According to DFT-LDA, the (010) surface of GaAl2P2As (Imm2) (9.8 Å film) has an electron affinity of 4.74 eV.
According to GGA-PBE, the (10-10) facet of wurtzite GaN (P6_3mc) (8.4 Å film) has an electron affinity of 4.17 eV. Experiment gives the (10-10) surface of GaN (P63mc) an electron affinity of 4.06 eV ((10-10) face, scanning tunnelling spectroscopy in vacuum).
At the GGA-PBE level, the (11-20) facet of NiPd (R-3m) (5.4 Å film) shows a surface energy of 1.70 J/m2.
According to GGA-PBE, the (110) surface of monoclinic Cr3Se4 (C2/m) (3.5 Å film) has a net moment of 1.43 μB/atom.
At the PBE+U level, a (100) film of ZrTiO4 (about 8 Å thick, with Se for the outermost O) shows an electron affinity of 4.18 eV.
According to GGA-PBE, the (10-10) facet of WZ InP (3.6 Å film) has a surface energy of 0.40 J/m2. In the lab, InP (F-43m) shows a surface energy of 0.86 J/m² ((110) face, fracture surface energy).
At the PBE+D3(BJ) level, In3TeSeS (Cm) shows a volume of 30.5 Å³/atom.
At the DFT-LDA level, a two-dimensional (2D) nanosheet of 3R-MoSe2 (1 layer) shows an ionization energy of 5.56 eV.
According to SCC-DFTB (tight binding), the (100) facet of Ag (C2/m) (8.8 Å film) has a surface energy of 1.24 J/m2. In the lab, Ag (Fm-3m) shows a mean surface energy of 1.14 J/m² (crystal-vapour).
According to GGA-PBEsol, the (010) surface of HfTiSi2 (Pmn21) (6.6 Å film) has a mean distance to the nearest neighbour of 2.465 Å, a distance between the film's outermost nuclei of 5.021 Å and a shortest distance between two atoms of 2.389 Å.
At the vdW-DF-cx level, the (10-10) facet of ordered Ta0.5Nb0.5C (R-3m) (4.6 Å film) shows a density of states within about 0.2 eV of the Fermi level of 0.480 states/eV per atom.
According to GGA-PBEsol, a silicon atom occupying a gallium lattice site in cubic GaSb (1 in 16) (remark: doubtful) has a substitution energy of 0.89 eV.
According to HSE06@PBE, ordered Sn0.5Ge0.5Se0.5Te0.5 (P4mm) (remark: doubtful: the step to a band edge, which was taken from another method's bands, may not hold here) has a calculated band gap of 0.44 eV.
At the r²SCAN level, a silver atom occupying a molybdenum lattice site in MoWNb (P3m1) (11.1% Ag) shows a lattice constant a of 4.526 Å, a lattice constant c of 2.788 Å, a mean distance from the doped site to its 8 nearest neighbours of 2.811 Å and a change in volume per atom of 0.426 %.
According to optB86b-vdW, the (0001) facet of BiRb3 (P6_3/mmc) (17.4 Å film) (remark: doubtful) has a work function of 2.38 eV.
According to GGA-PBEsol, the (101) facet of NiS (P4_2/mmc) (11.4 Å film) has a work function of 5.27 eV.
According to GGA-PBEsol, the (100) facet of WTiGe2Si2 (C2) (4.2 Å film) has a mean distance to the nearest neighbour of 2.569 Å, a distance between the film's outermost nuclei of 2.661 Å and a shortest distance between two atoms of 2.557 Å.
According to r²SCAN, a neutral gold antisite on the platinum site in AuPt (R-3m) (32-atom cell) has a density of states within about 0.4 eV of the Fermi level of 0.581 states/eV per atom.
According to r²SCAN, the (11-20) facet of SnPbSSe (P3m1) (4.1 Å film) has a calculated band gap of 1.68 eV.
According to GGA-PBE, CuNi2O4 (Fd-3m) has a volume of 9.9 Å³/atom.
According to PET-OMat-S (machine-learned potential), the (010) facet of SnGe2Te3 (Cm) (4.3 Å film) has a surface energy of 0.17 J/m2.
According to GGA-PBEsol, a neutral germanium vacancy defect (next to 1 C) in Si6Ge3CSn2 (P1) (36-atom cell, from the pure elements) has a defect formation energy of 0.84 eV.
According to GGA-PBEsol, Ta3N5 (Cmcm) has a volume of 12.7 Å³/atom. In experiments on it, the volume is 12.82 Å³/atom (diffraction).
At the GGA-PBEsol level, ordered Cd0.25Hg0.5Zn0.25S0.5Se0.5 (Pmm2) shows a volume of 25.3 Å³/atom.